According to r2SCAN, NaCl-type potassium bromide has an atomic volume of 36 Å^3/atom. Experimentally, it has a volume of 35.69 Å³/atom (diffraction).
At the MACE-MPA-0 (machine-learned potential) level, Pb₂HfTiO₆ (space group No. 25) (+0.8% biaxial strain in the (001) plane) shows an atomic volume of 14 Å^3/atom.
At the vdW-DF-cx level, C15 CaPd₂ shows an atomic volume of 18 Å^3/atom.
At the PBEsol level, CrTaNbC3 (space group Amm2) (spins ferromagnetic) shows an atomic volume of 10 Å^3/atom.
At the r2SCAN level, Pb2SnZrO6 (space group P4/mmm) shows an atomic volume of 14 Å^3/atom.
According to r2SCAN, ordered Ta₀.₅Nb₀.₅Sb (space group No. 44) has an atomic volume of 21 Å^3/atom.
At the PBE level, Dy₈CoGa₂Al (space group No. 36) shows an atomic volume of 25 Å^3/atom.
At the r2SCAN level, delafossite ScCuO2 (space group R-3m) (at 6 GPa) shows an atomic volume of 12 Å^3/atom. When ScCuO2 (R-3m) at ambient pressure is measured, the volume is 12.75 Å³/atom (diffraction).
At the r2SCAN level, Nb₂V₂CN₃ (space group No. 44) (-3% uniaxial strain along [001]) shows an atomic volume of 10 Å^3/atom.
According to r2SCAN, Ti₂Ni (space group No. 140) has an atomic volume of 15 Å^3/atom. In experiments on Ti2Ni (Fd-3m), the volume is 15.11 Å³/atom (diffraction).
At the PBEsol level, WMoO6 (space group P4/mmm) (at 3 GPa) shows an atomic volume of 14 Å^3/atom.
At the PBEsol level, Cs₂Ga₂Br₃Cl₃ (space group No. 42) shows an atomic volume of 30 Å^3/atom.
At the RPBE level, AlSb (space group F-43m) shows an atomic volume of 31 Å^3/atom. When AlSb (F-43m) is measured, the volume is 28.86 Å³/atom (diffraction).
At the GFN1-xTB (tight binding) level, Cu (space group Fm-3m) (at 9 GPa) shows an atomic volume of 13 Å^3/atom. Experiment gives Cu (Fm-3m) at ambient pressure a volume of 11.81 Å³/atom (diffraction).
At the PBEsol level, Zr₂Nb₃CN₄ (space group No. 71) shows an atomic volume of 11 Å^3/atom.
According to r2SCAN, EuGe2-type calcium disilicide (space group No. 164) has an atomic volume of 22 Å^3/atom. In experiments on it, the volume is 22.25 Å³/atom (diffraction).
At the PBEsol level, K₂Zn₆O₇ (space group No. 136) shows an atomic volume of 13 Å^3/atom. In experiments on K2Zn6O7 (P42nm), the volume is 13.20 Å³/atom (diffraction).
At the GFN1-xTB (tight binding) level, SnSi₅Ge₆ (space group No. 5) (-2% biaxial strain in the (010) plane) shows an atomic volume of 23 Å^3/atom.
According to PBE, CaF2-type nickel disilicide has an atomic volume of 13 Å^3/atom. In experiments on it, the volume is 13.17 Å³/atom (diffraction).
According to r2SCAN, ZnO (zinc oxide) (space group No. 216) (+3% biaxial strain in the (111) plane) has an atomic volume of 12 Å^3/atom. In the lab, unstrained ZnO (P63mc) shows a volume of 11.90 Å³/atom (293 K, diffraction).
At the PBE level, B20 ruthenium monosilicide shows an atomic volume of 13 Å^3/atom.
At the optB88-vdW level, ordered NbAs₀.₅P₀.₅ (space group No. 44) (-1.5% uniaxial strain along [010]) shows an atomic volume of 17 Å^3/atom.
At the MACE-MPA-0+D3(BJ) (machine-learned potential) level, ScGaS₃ (space group No. 156) shows an atomic volume of 21 Å^3/atom.
According to PBE, TiMo₃CN₃ (space group No. 156) (-1.5% biaxial strain in the (11-20) plane) has an atomic volume of 10 Å^3/atom.
At the r2SCAN level, Pb₂BiTaO₆ (space group No. 123) (at 3 GPa) shows an atomic volume of 15 Å^3/atom.
At the PBE level, AuAgZn₆ (space group No. 166) shows an atomic volume of 16 Å^3/atom.
According to PBEsol, fluorite titanium dioxide (space group No. 225) has an atomic volume of 9 Å^3/atom. As measured, TiO2 (P42/mnm) has a volume of 10.39 Å³/atom (diffraction).
At the PET-MAD-S 1.6 (machine-learned potential) level, CSi₅ (space group No. 119) shows an atomic volume of 16 Å^3/atom.
According to r2SCAN+D4, ordered Mg₀.₅Hg₀.₅O (space group No. 156) has an atomic volume of 14 Å^3/atom.
According to PET-OMAD-S (machine-learned potential), TaNbO₅ (space group No. 6) has an atomic volume of 14 Å^3/atom.
At the PBE level, NbZrTa₂O₈ (space group No. 115) shows an atomic volume of 11 Å^3/atom.
According to LDA, anti-CdI2-type tantalum hemicarbide (-1.5% biaxial strain in the (0001) plane) has an atomic volume of 13 Å^3/atom. Experiment gives unstrained Ta2C (P-3m1) a volume of 13.77 Å³/atom (293 K, diffraction).